First-principles data

Task: estimate the GGA-PBE result for Ir9Co2Zn6B5 (Pmm2).
Answer: cell volume per atom 12.4 Å³ per atom

Q: What does GGA-PBE give for γ-TiFeH2 (Cmmm) (started as P2/m) (remark: not the ground state)?
A: The cell volume per atom is 7.5 Å³ per atom.
When TiFeH2 (P2/m) is measured, the volume is 7.78 Å³/atom (diffraction).

Task: estimate the PET-MAD-S 1.6 (machine-learned potential) result for Hf3TiO8 (I-42m).
Answer: cell volume per atom 10.9 Å³ per atom

Q: What does r2SCAN+D3(BJ) give for Hf2TiS3Se3 (Cm) (+1.5% biaxial strain in the (001) plane)?
A: The cell volume per atom is 23.2 Å³ per atom.

Q: What does GGA-PBEsol give for H2HfWO6 (R-3)?
A: The cell volume per atom is 9.0 Å³ per atom.

Q: What does MACE-MPA-0 (machine-learned potential) give for BaSrHf2O6 (Amm2)?
A: The cell volume per atom is 14.5 Å³ per atom.

Q: What does GGA-PBE give for Cu4GeSiO8 (I-4)?
A: The cell volume per atom is 12.0 Å³ per atom.

Task: estimate the GGA-PBE result for rock-salt SrTe (Fm-3m).
Answer: cell volume per atom 38.0 Å³ per atom

Q: What does PET-OMat-S (machine-learned potential) give for Mn2Fe3Pt3 (Pmm2)?
A: The cell volume per atom is 12.4 Å³ per atom.

Q: What does RPBE give for NiCu (Pmmn) (remark: doubtful)?
A: The cell volume per atom is 11.8 Å³ per atom.

Task: estimate the LDA result for MgSnCSe (R3m) (-2.4% uniaxial strain along [11-20]).
Answer: cell volume per atom 21.2 Å³ per atom

Q: What does GGA-PBEsol give for alpha-quartz germanium dioxide?
A: The cell volume per atom is 13.6 Å³ per atom.
Experiment gives it a volume of 13.54 Å³/atom (298 K, diffraction).

Task: estimate the MACE-MPA-0 (machine-learned potential) result for Li4PbSe2I2 (P4/mmm).
Answer: cell volume per atom 28.8 Å³ per atom

Task: estimate the GGA-PBE result for ZrNb3C4 (R-3m) (-3% biaxial strain in the (0001) plane).
Answer: cell volume per atom 11.2 Å³ per atom

Task: estimate the GGA-PBEsol result for InGaAl2Sb4 (P1) (Cm order with 46% unlike pairs).
Answer: cell volume per atom 30.4 Å³ per atom

Q: What does r²SCAN give for Ge2ZrNbO6 (Amm2)?
A: The cell volume per atom is 13.8 Å³ per atom.

Task: estimate the LAK result for Y2O3 (yttrium oxide) (P6/mmm).
Answer: cell volume per atom 19.0 Å³ per atom
Measurements on Y2O3 (Ia-3) find a volume of 14.91 Å³/atom (diffraction).

Task: estimate the GGA-PBEsol result for AlB2-type tantalum diboride (at 4 GPa).
Answer: cell volume per atom 8.9 Å³ per atom
When TaB2 (P6/mmm) at ambient pressure is measured, the volume is 8.98 Å³/atom (diffraction).

Q: What does PET-OMAD-S (machine-learned potential) give for face-centered cubic potassium?
A: The cell volume per atom is 71.1 Å³ per atom.
In experiments on K (Im-3m), the volume is 72.23 Å³/atom (78 K, diffraction).

Task: estimate the GGA-PBEsol result for Pb2PTaO6 (Amm2).
Answer: cell volume per atom 14.2 Å³ per atom

Q: What does PET-OMAD-S (machine-learned potential) give for Rb2Pd3Se4 (Fddd)?
A: The cell volume per atom is 26.4 Å³ per atom.

Task: estimate the PET-OMat-S (machine-learned potential) result for LiAgB2Ge2 (P-3m1).
Answer: cell volume per atom 14.8 Å³ per atom

Q: What does GGA-PBEsol give for Pb2SSe (P4/mmm) (at 1 GPa)?
A: The cell volume per atom is 26.6 Å³ per atom.

Task: estimate the GGA-PBEsol result for Pd2AuIn2 (P3m1).
Answer: cell volume per atom 18.8 Å³ per atom

Q: What does r²SCAN give for SnIn2 (Fm-3m)?
A: The cell volume per atom is 30.7 Å³ per atom.

Q: What does PBE+D3(BJ) give for Sn2GeO2 (I-4m2)?
A: The cell volume per atom is 19.7 Å³ per atom.

Q: What does PET-OMAD-S (machine-learned potential) give for Pt4GeSi3 (Pm)?
A: The cell volume per atom is 15.2 Å³ per atom.

Q: What does MACE-MPA-0 (machine-learned potential) give for LuDyFe4 (F-43m) (-1.2% biaxial strain in the (001) plane)?
A: The cell volume per atom is 15.6 Å³ per atom.

Q: What does PET-MAD-S 1.6 (machine-learned potential) give for MoP (molybdenum phosphide) (P63/mmc)?
A: The cell volume per atom is 14.4 Å³ per atom.
Measurements on MoP (P-6m2) find a volume of 14.35 Å³/atom (diffraction).

Q: What does PET-OMat-S (machine-learned potential) give for AgCuIn2Se4 (Aem2)?
A: The cell volume per atom is 27.3 Å³ per atom.

Task: estimate the LDA result for Mg5In (P-62m) (-1.5% uniaxial strain along [0001]).
Answer: cell volume per atom 22.2 Å³ per atom

Q: What does optB88-vdW give for GeSn2N4 (Pm)?
A: The cell volume per atom is 15.5 Å³ per atom.